When Li8GeO6 in P63cm (-1% uniaxial strain along [1-100]) is calculated with HSE06@PBE, the computed band gap is 5.41 eV. Measurements on Sr2YNbO6 (P21/c) find a band gap of 3.9 eV (powder, diffuse reflectance). When strontium yttrium niobate in P4/mmm is calculated with GGA-PBEsol, the computed band gap is 0.24 eV. We ran MS2 on Mg2TiHfO6 in R3 (in the Mg2TiGeO6 lattice) and found that its computed band gap is 4.34 eV. When a 2D sheet of ordered WS1.5Se0.5 (uniaxially strained by +1% along a shortest lattice vector) is calculated with HSE, the computed band gap is 2.24 eV.